First-principles data

SnPtS2Se2 (space group P2/m) was studied in DFT-LDA, where its V/N equals 21.3 Å^3/atom.
Within BLYP, In substituting for Mg in Mg2Pb (space group Fm-3m) (1 in 16) (remark: doubtful: it includes the strain energy of another functional's geometry) is found to have a substitutional energy of 0.71 eV.
The (100) surface of SnGe (space group Pmm2) (6.6 Å film, hydrogen-capped) was studied in GGA-PBEsol, where its EA equals 3.62 eV.
Within GGA-PBEsol, the (11-20) face of HfTaCN (space group R3m, no. 160) (t_film = 7.9 Å) is found to have a DOS near E_F (about ±0.2 eV) of 0.416 states/eV per atom.
MnCoB (space group Fmmm, no. 69) was studied in r2SCAN meta-GGA, where its total magnetic moment per atom equals 0.98 μB/atom.
Within GGA-PBE, Na2LiRh3O6 (space group C2/m, no. 12) is found to have a calculated largest gap near E_F of 1.223 eV and a calculated electronic gap between occupied and empty levels of 1.223 eV.
ordered Ta0.75Nb0.25 (space group Fm-3m, no. 225) was studied in r2SCAN+rVV10, where its DOS near E_F (about ±0.4 eV) equals 1.254 states/eV per atom.
Within GGA-PBEsol, the Ga_In× defect (site 2 of 2) in ordered In0.5Ga0.25Al0.25N (space group P3m1, no. 156) (32-atom simulation cell) is found to have a calculated largest gap near E_F of 0.673 eV and a calculated electronic gap between occupied and empty levels of 0.673 eV.
In3Ga3SbAs5 (space group Cm, no. 8) was studied in GGA-PBEsol, where its density equals 5.513 g/cm3, its nearest-neighbor distance averaged over all atoms equals 2.512 Å, its lattice parameter along the a axis equals 7.279 Å, its length of lattice vector b equals 12.62 Å, its cell parameter along the c axis equals 7.298 Å and its angle between the a and c axes of the conventional cell equals 109.4 °.
ordered W0.5Mo0.5Si2 (space group C2/m, no. 12) was studied in RPBE, where its DOS near E_F (about ±0.2 eV) equals 0.082 states/eV per atom.
Within HSE06@PBE, GeSiO4 (space group C2221) is found to have a calculated largest gap near E_F of 6.301 eV and a calculated electronic gap between occupied and empty levels of 6.301 eV.
The (001) face of cuprostibite (Cu2Sb) (t_film = 18.5 Å) was studied in GGA-PBE, where its calculated E_gap equals 0.00 eV. In experiments on bulk Cu2Sb (P4/nmm), the band gap is 0 eV (a metal, no gap).
Within AM05, HfZrTa2S8 (space group P2/m) is found to have a DOS near E_F (about ±0.4 eV) of 0.350 states/eV per atom.
Within r2SCAN+SOC, the (11-20) face of ScAuGe (space group P6_3mc, no. 186) (t_film = 4.3 Å) (remark: doubtful: the cells may differ in a second way, such as a distortion that only some of them made, so their differences needn't come from the stated change) is found to have a WF of 4.29 eV.
Within GGA-PBEsol, CdHfO3 (space group Cm) is found to have a lattice parameter along the a axis of 13.48 Å, a length of lattice vector b of 3.261 Å, a cell parameter along the c axis of 5.587 Å, a density of 9.169 g/cm3, a nearest-neighbor distance averaged over all atoms of 2.098 Å and an angle between the a and c axes of the conventional cell of 90.68 °.
SrInAs (space group P3m1, no. 156) was studied in BLYP+D3, where its ΔE_f equals -0.99 eV/atom.
Within GGA-PBE, the V_F× defect (site 2 of 4) in beta-AlF3 (24-atom simulation cell) is found to have a M_tot per cell of 1 Bohr magnetons and a maximum site-projected spin moment of 0.097 Bohr magnetons.
Within rev-vdW-DF2, MoB2 (space group P6_3/mmc, no. 194) (remark: doubtful) is found to have a DOS near E_F (about ±0.4 eV) of 0.291 states/eV per atom.
Within LAK, Ta2W2Se7Te (space group P1) is found to have a DOS near E_F (about ±0.4 eV) of 0.423 states/eV per atom.
Within GGA-PBE, the V_Ba× defect in BaS2 (space group C2/c, no. 15) (24-atom simulation cell) is found to have a M_tot per cell of 1.966 Bohr magnetons and a maximum site-projected spin moment of 0.096 Bohr magnetons.
Within GGA-PBEsol, In2GeSiO7 (space group Cm, no. 8) is found to have a lattice parameter along the a axis of 6.599 Å, a length of lattice vector b of 8.770 Å, a cell parameter along the c axis of 4.848 Å, a density of 5.353 g/cm3, a nearest-neighbor distance averaged over all atoms of 1.764 Å and an average bond length from Ge to its 4 closest atoms of 1.756 Å.
Within EAM (force field), the (11-20) face of TiCu (space group P-6m2, no. 187) (t_film = 4.0 Å) is found to have a surface energy per unit area of 1.70 J/m2.
The (010) face of Pt6STe5 (space group Cm, no. 8) (t_film = 11.7 Å) was studied in GGA-PBEsol, where its surface energy per unit area equals 1.03 J/m2.
The (11-20) face of ordered Mg0.5Zn0.5O (space group R-3m, no. 166) (t_film = 7.5 Å) was studied in PW91, where its calculated E_gap equals 0.88 eV. In the lab, Mg0.5Zn0.5O (alloy) shows a band gap of 4.5 eV (film).